{"compound": "tetragonal HfSi2 (hafnium disilicide)", "space_group": "I4/mmm, tetragonal", "method": "DFT (r2SCAN)", "volume [Å³/atom]": 16, "observed": "HfSi2 (Cmcm): volume = 16.23 Å³/atom (diffraction)"}
{"compound": "monoclinic W5Mo2C7", "space_group": "Cm, monoclinic", "system": "+2.4% uniaxial strain along [001]", "method": "PET-OMAD-S (machine-learned potential)", "volume [Å³/atom]": 10}